Computed values

According to r2SCAN+rVV10, wurtzite Al0.67Sc0.33N doped with 4.17% Gd on the cation sites (no applied stress, one SQS realization with cell contents Al30Sc16Gd2N48) (remark: not checked against measurements) has a lattice constant a of 3.296 Å and a lattice constant c of 5.011 Å.

According to r²SCAN, PtBaGe3 (space group #107) has a lattice constant a of 4.593 Å and a lattice constant c of 10.269 Å. Measurements on it find a = 4.564, c = 10.234 Å (293 K, Guinier powder XRD).

According to r2SCAN+rVV10, a (001) superlattice of anatase TiO2 and ZrO2 (3 and 1 cation planes in turn, stress-free, space group C2, the ideal anatase cell's axes a ≤ b) (remark: not checked against measurements; its symmetry isn't settled) has a lattice constant a of 3.839 Å, a lattice constant b of 3.839 Å, a lattice constant c of 9.820 Å, a volume per formula unit of 36.18 Å³ and a largest deviation of a cell angle from 90° of 0.1 degrees.

According to GGA-PBEsol, Pb3Lu (space group #221) has a lattice constant a of 4.782 Å. Experiment gives Pb3Lu (Pm-3m) a = 4.786 Å (powder, diffraction).

At the GGA-PBEsol level, Mg-doped polar orthorhombic ZrO2 (Pca2₁) with Mg on 3.12% of cation sites and charge-compensating vacancies on 1.56% of O sites ((111) thin film under -1% biaxial strain, one quasirandom Zr31MgO63 supercell) (remark: not checked against measurements) shows a lattice constant a of 5.227 Å, a lattice constant b of 5.038 Å and a lattice constant c of 5.064 Å.

At the r2SCAN+rVV10 level, lanthanum-doped Al0.83Sc0.17N, hexagonal BN-like polymorph with planarity enforced, 2.08% cation-site doping (no applied stress, one SQS realization with cell contents Al39Sc8LaN48) (remark: not checked against measurements) shows a lattice constant a of 3.382 Å and a lattice constant c of 4.256 Å.

According to r2SCAN+rVV10, zinc and zirconium co-doped zinc blende GaN, 12.5 at.% Zn and 12.5 at.% Zr on the cation sublattice (no applied stress, one SQS realization with cell contents Ga36Zn6Zr6N48) (remark: not checked against measurements) has a lattice constant a of 4.563 Å.

At the r2SCAN+rVV10 level, gallium-doped Al0.75Sc0.25N, hexagonal BN-like polymorph with planarity enforced, 16.7% cation-site doping (pinned to the wurtzite polymorph's (0001) surface mesh, biaxial in-plane strain of +2%, cation disorder from a single Al28Sc12Ga8N48 SQS) (remark: not checked against measurements) shows a lattice constant a of 3.292 Å and a lattice constant c of 4.458 Å.